Compound	Symmetry	Functional	Formation energy [eV/atom]	measured
Na2HgO2	I4/mmm	r2SCAN+rVV10	-1.23	-
Ba2NbO2F4	I4/mmm	PBEsol	-3.39	-
CaNiSi2	Cmcm	r2SCAN+rVV10	-0.62	-
Mg2Pt	Fm-3m	r2SCAN	-0.66	Mg2Pt (I4/mcm): formation enthalpy -196 kJ/mol (at 298 K, by solution calorimetry)
BiN (bismuth nitride)	Fm-3m	r2SCAN	0.82	-
Ni2HfS2	P-3m1	r2SCAN	-0.87	-
Ca2CuAlC2	Ibam	r2SCAN+rVV10	0.11	-
ordered Hg0.25Cd0.75S	P-3m1	r2SCAN+rVV10	-0.46	-
NaCl-type holmium bismuthide	-	r2SCAN+rVV10	-1.10	formation enthalpy -220.6 kJ/mol (powder, 298 K, Knudsen effusion mass spectrometry)
NaAg2Cl3	I4/mmm	r2SCAN	-1.13	-
CuZnGe	F-43m	r2SCAN	0.03	-
LiCl3	Pnma	r2SCAN	-1.03	-
Tc2Pt3B2	P-3m1	PBEsol	-0.27	-
RbNbSe2S	Cmc2_1	r2SCAN+rVV10	-1.17	-
CrVO4-type indium phosphate	Cmcm	r2SCAN+rVV10	-2.30	-
Tc2Os	P63/mmc	r2SCAN	-0.05	-
KNb2ReSe6	P-6	r2SCAN+rVV10	-1.01	-
KBC4N4	I41/a	r2SCAN	-0.03	-
Cs3CoF6	Fm-3m	r2SCAN+U	-2.72	-
SrPtAs	P-6m2	r2SCAN	-1.16	-
Mg3Pt2Be3	R-3m	r2SCAN	-0.47	-
Li3UF6	P4mm	r2SCAN+U	-3.43	-
ZrFe2Si2	I4/mmm	r2SCAN	-0.56	-
Sc3S4	Pm-3m	r2SCAN+rVV10	-2.13	-